First-principles data

## silica (SiO₂) (C2), at a pressure of 5 GPa
HSE06@PBE results
calculated smallest direct gap: 7.743 eV
measured: SiO2 (P42/mnm) at ambient pressure: optical gap 8.75 eV (single crystal, 290 K, optical absorption threshold)

## AlIn₂Sb₃ (C222₁)
r²SCAN results
shear modulus (Hill average): 25.61 GPa
Young's modulus (Hill average): 65.13 GPa
Poisson's ratio (Hill average): 0.271
Vickers hardness (empirical estimate): 3.867 GPa
longitudinal speed of sound in a polycrystal: 3.963 km/s

## Ir2NiCu (P-6m2), on the lattice of Co2NiCu
GGA-PBE results
density of states within about 0.2 eV of the Fermi level: 1.208 states/eV per atom
mean Fermi velocity: 2.741 10⁵ m/s
Drude plasma energy (mean over directions): 5.957 eV
Drude plasma energy (in the basal plane): 6.661 eV
Drude plasma energy (along c): 4.211 eV
resistivity times mean free path, ρλ (mean over directions): 6.177 10⁻¹⁶ Ω m²

## PdFe₂ (I4/mmm)
r²SCAN results
net magnetic moment: 2.06 μB per atom

## K₃HI₂ (P4/mmm)
PBE+D3(BJ) results
formation energy: -1.12 eV per atom

## SnZrPb₂O₆ (P4/mmm), at a pressure of 8 GPa
PET-OMAD-S (machine-learned potential) results
volume: 13.2 Å³ per atom

## VHfLi₂O₄ (P4/mmm)
LAK results
remark: doubtful: it includes the strain energy of another functional's geometry
formation energy: -2.80 eV per atom

## tetragonal double perovskite Sr2CdWO6 (I4/m), at 10 GPa
GGA-PBE results
lattice constant a: 5.633 Å
lattice constant c: 8.295 Å
density: 7.161 g/cm³
mean distance to the nearest neighbour: 2.070 Å
mean distance from the Cd site to its 6 nearest neighbours: 2.223 Å

## PtRuW₆ (P4/mmm)
MACE-MPA-0 (machine-learned potential) results
formation energy: 0.12 eV per atom

## tetragonal barium titanate
GGA-PBE results
remark: doubtful
hole mass (harmonic mean over directions): 1.277 m_e

## In2AlGaP3As (Cm)
GGA-PBEsol results
remark: without LO-TO splitting
highest zone-center phonon frequency: 420 cm⁻¹

## ordered AgIn₀.₅Ga₀.₅Te₂ (I4̄)
GGA-PBEsol results
volume: 31.4 Å³ per atom